DFT results

[CCSD(T)//ωB97X-D3(BJ)] the gas-phase ion-pair formation e⁻ + IrO2I2 → IrOI2⁺ + O⁻ + e⁻ (remark: not checked against measurements; some of this molecule's thresholds have a large triples correction; a ground state's spin is unsure): minimum energy thermochemically required for the reaction at 0 K = 10.72 eV
[LAK on r²SCAN geometries] InGaZnO4 (amorphous), O atom (bonded to 1 In and 2 Ga; 2.07 Å from the defect) at an O vacancy holding two H (charge +2; as one H on metal and a hydroxyl; the missing O was bonded to 1 Ga and 3 Zn; nearest metals Zn at 1.8 Å, Zn at 1.9 Å, Zn at 2.7 Å, Ga at 3.1 Å and In at 3.4 Å) (remark: such values missed their lab check; a learned potential made the glass): NQCC C_Q for ¹⁷O = 5.00 MHz
[DFT-HSE06] polar orthorhombic (Pca2_1) HfO2, La on 6.25% of cation sites, Gd on 6.25% of cation sites, compensating O vacancies on 3.12% of O sites, stress-free, one quasi-random Hf28La2Gd2O62 cell (remark: not checked against measurements; the polar phase is strongly distorted; 4f levels left out): computed VBM–CBM gap (counting any defect levels) = 5.43 eV
[optB88-vdW//r²SCAN+rVV10] a-MoO3 surface (4.1 OH nm⁻²) representing the native oxide of molybdenum, full inhibitor layer of 3-hexyne (bound by hexyne + H* → C6H11*), 1.46 nm² cell, 2.7 molecules per nm² (remark: r2SCAN+rVV10 missed its lab check on layers' densities and losses; one patch of a glass that a learned potential made): mean reaction energy, ΔE_rxn, per molecule = -1.85 eV, reaction energy of putting back the most weakly held molecule = -1.76 eV
[RPBE on r²SCAN+rVV10 geometries] a shorted capacitor of monoclinic (P21/c) ZrO2 (001) between Ti-ended TiN(111) electrodes, 8 cation planes thick, clamped to the polar phase's lattice, twofold axis a along the polar phase's long axis, rock-salt TiN strained to fit the film, abrupt single-domain model (remark: the same calculation in HSE06 missed its lab check): electron barrier height averaged over both interfaces = 0.38 eV, p-type SBH (average of both contacts) = 3.44 eV
[rev-vdW-DF2] MoO(NH2)Cl2* → MoO(HCl)(NH)Cl* on the Mo/N-terminated β-Mo2N(001) surface (remark: this method puts whole depositions too far uphill): energy of reaction with all species adsorbed separately = 2.47 eV
[DFT-r2SCAN] NbN (space group P-6m2), Al migration by the vacancy mechanism, on N's site, paired with a vacancy of N (remark: this method missed its lab check; an upper bound): activation energy of diffusion at a fixed vacancy concentration = 2.95 eV
[DFT-r2SCAN] amorphous Ga-Zn oxide (Ga:Zn = 5:1), Ga atom (bonded to 4 O; 2.39 Å from the defect) at an O vacancy (charge +2; the missing O was bonded to 3 Ga and 1 Zn; nearest metals Ga at 1.9 Å, Zn at 2.4 Å, Ga at 2.4 Å, Ga at 2.5 Å and Ga at 3.2 Å) (remark: not checked against measurements; a learned potential made the glass; without the cell's charged background, about 0.2 eV higher per unit of positive charge; with the core hole its sign may differ): Ga 1s XPS binding energy shift (initial-state approximation) referenced to the mean of all Ga sites in the defect-free film = 0.43 eV, initial-state gallium 1s core-electron binding energy minus that of the same atom without the defect = 0.08 eV
[HSE06 at r²SCAN's lattice] β-gallium oxide, H at an interstitial site (H_{i}), charge +1, Cs symmetry, local vibrational mode: the highest of 3, mainly a stretch of O-H (remark: rough, as the stretch pulls hard on its neighbours): harmonic wavenumber ν̃ = 2148 cm^-1
[r²SCAN+rVV10] Cl adatom on a bare Cu2O(111) slab, coverage 0.81 per nm² (remark: a self-trapped state could be lower; the gap nearly closes, so it's sensitive to the cell and method; distant slab atoms move, so it may depend on the cell's size; the surface is metastable, as it has a lower form): sum of the net atomic Bader charges over the adsorbate = -0.57 e, shift in the local vacuum level above the surface upon adsorption = 0.47 eV, absolute Hirshfeld spin moment of the adsorbate = 0.02 μB
[r²SCAN+rVV10] a single Mo adatom on Cu(100) with a quarter monolayer of Cl (remark: the added element's arrangement is assumed): d_min(adatom–Cl) at the lowest-energy adsorption site = 2.45 Å, perpendicular height over the clean surface's highest atom, in the most favorable site = 0.49 Å, Bader charge at the lowest-energy site = 1.25 e, magnitude of the Hirshfeld atomic spin population N↑ − N↓ of the adatom at the minimum-energy site = 2.65 μB
[ωB97M-V/SMD//B3LYP-D4 with no outer waters] [Ru(C2H8N2)(OH)(H2O)3]²⁺ complex in water, octahedral, doublet, ligand bound by 2 amine N; ligand, in any protonation state: ethylenediamine: highest occupied MO energy = -9.401 eV, energy of the lowest unoccupied molecular orbital (which may be diffuse) = -0.537 eV, gas-to-solution transfer energy (continuum solvent model) = -890.5 kJ mol⁻¹, electric dipole moment μ (centre-of-mass origin) = 6.98 D
[DLPNO-CCSD(T)/CBS//B3LYP-D4 plus ωB97M-V/SMD solvation] the aqueous cleavage of the Si-H bond of Si(OSiH3)(SiH3)(OH)-H (a cluster model of silicon with oxygen) by HF, 3 further explicit waters, etchant at 1 mol/L, associative path (remark: this method missed its lab check): largest free energy barrier at 25 °C measured from the reactants or any preceding minimum = 79.4 kJ mol⁻¹, log10 of the Eyring rate constant per bond (s⁻¹) at 25 °C and 1 M etchant = -1.1
[DFT-r2SCAN] amorphous Ga-Zn-O with Ga:Zn = 1:5, O atom (neighbours Zn at 1.84 Å (which has 4 O), Zn at 1.89 Å (4 O), Zn at 1.91 Å (3 O); 2.93 Å from the defect) at interstitial H (charge -1; as H on metal; nearest metals Zn at 1.6 Å, Zn at 1.7 Å, Zn at 3.2 Å, Zn at 3.2 Å and Zn at 3.2 Å) (remark: such values missed their lab check; a learned potential made the glass; usually not the lowest form at this charge): NQCC C_Q for ¹⁷O = 5.01 MHz, EFG tensor asymmetry = 0.01
[HSE06 on r²SCAN geometries] amorphous multicomponent oxide with In, Ga and Zn cations in a mole ratio of 5:1:3, O atom (bonded to 1 Ga and 3 Zn; 3.19 Å from the defect) at an O vacancy holding one H (charge -1; as H on metal; the missing O was bonded to 1 Ga and 2 Zn; nearest metals Zn at 2.0 Å, Zn at 2.0 Å, Ga at 2.1 Å, In at 2.6 Å and Ga at 3.3 Å) (remark: such values missed their lab check; a learned potential made the glass; metals trap two of the electrons, and in HSE06 such forms are almost never as stable as charge +1): NQCC C_Q for ¹⁷O = -1.57 MHz
[rev-vdW-DF2] Rh(Me-amd)(CO)2 adsorbed on Rh(111) precovered with 23.5 B per nm², 1.57 nm² cell, Me-amd: N,N'-dimethylacetamidinate (remark: the surface itself rearranges; an adsorbed state may be short-lived; the layer has a lower arrangement that the search missed; the search may have missed a lower arrangement of the layer): Bader net charge Q_ads = -2.39 e, Δφ on adsorption = -0.85 eV, maximum harmonic vibrational wavenumber of the adsorbate = 3060 cm^-1
[PBEsol ΔSCF on HSE06 geometries] Si3N4 on Si(001), Si atom (bonded to 1 H at 1.48 Å and 3 Si at 2.31 to 2.34 Å; bonded to the added H; 5.4 Å into the Si from the interface) at a Si vacancy with added 2 H (charge -1; spin moment 1 μB; 4.3 Å into the Si from the interface) in a stack (remark: atoms' shifts narrowly missed their lab check; one small model of the interface; the mean of any spin-split line; the frozen core made Si's shifts 12% too large in test molecules): Si 2p binding energy minus its mean over interior atoms of the silicon without the defect = -0.43 eV
[PBE0-D3(BJ)//ωB97X-D3(BJ)] gaseous RuHCl, name: chlorohydridoruthenium (remark: a ground state's spin is unsure): electronic energy of the triplet state with respect to the quintet state = 0.07 eV
[DFT-r2SCAN] Ti at the Σ5 (001) twist grain boundary in bcc Mo, one solute atom per 0.99 nm² (remark: this method missed its lab check): lowest segregation energy, referenced to a substitutional site in bulk Mo (negative values favour segregation) = 0.11 eV
[LAK on r²SCAN geometries] amorphous multicomponent oxide with In, Ga and Zn cations in a mole ratio of 1:2:1, O atom (bonded to 3 In and 1 Ga; 3.75 Å from the defect) at interstitial H (charge -1; as a hydroxyl; nearest metals Zn at 2.5 Å, Zn at 2.5 Å, Zn at 2.5 Å, Ga at 3.2 Å and Ga at 3.2 Å) (remark: such values missed their lab check; a learned potential made the glass; metals trap two of the electrons, and in HSE06 such forms are almost never as stable as charge +1; includes a lasting rearrangement of the glass): NQCC C_Q for ¹⁷O = -3.15 MHz
[DD-RSH-CAM] zircon-type ZrSiO4, P dopant on a Si site (P_{Si}) (remark: this method missed its lab check): transition level ε(1-/1+) measured from the VBM = 6.75 eV, transition level ε(1-/1+) measured down from the CBM = 1.23 eV, transition level ε(2-/1-) measured from the VBM = 7.24 eV, transition level ε(2-/1-) measured down from the CBM = 0.73 eV
[DFT-r2SCAN] HfIr3 (space group Pm-3m): cell parameter a = 3.9425 Å; vs expt.: a = 3.933 Å
[transition-state theory on HSE06-D3(BJ)//r²SCAN+rVV10] α-cristobalite SiO2(101) with 4.9 single silanols per nm², etch step (*O)3SiH + HF(g) → (*O)2SiHF + *OH (HF breaking the Si-O back bond), 1.63 nm² cell (remark: r2SCAN+rVV10 missed its lab check on barriers): log10 of the elementary-step rate per free surface site in s⁻¹ from the gas at p = 1 Torr and T = 250 °C = -6.0, log10 of the elementary-step rate per free surface site in s⁻¹ from the gas at p = 1 Torr and T = 600 °C = -2.5, common logarithm of the rate coefficient in s⁻¹ for crossing the barrier from the adsorbed state at 25 °C = -12.6, common logarithm of the rate coefficient in s⁻¹ for crossing the barrier from the adsorbed state at 250 °C = -1.9, common logarithm of the rate coefficient in s⁻¹ for crossing the barrier from the adsorbed state at 600 °C = 3.7
[LAK ΔSCF on r²SCAN geometries] amorphous In-Zn-O with In:Zn = 1:1, In atom (with a share of the trapped electrons; neighbours O at 2.12, 2.13, 2.17, 2.23 and 2.28 Å; nearest metal Zn at 2.82 Å; 2.1 Å from the defect) at an O vacancy (charge 0; the missing O was bonded to 3 In and 1 Zn; nearest metals Zn at 1.9 Å, In at 2.1 Å, In at 2.2 Å, In at 2.7 Å and Zn at 3.3 Å) (remark: not checked against measurements; a learned potential made the glass; the structure isn't a minimum in HSE06; it may ionize in a larger cell): In 3d chemical shift in binding energy, referenced to the average of all In sites in the defect-free film = -0.37 eV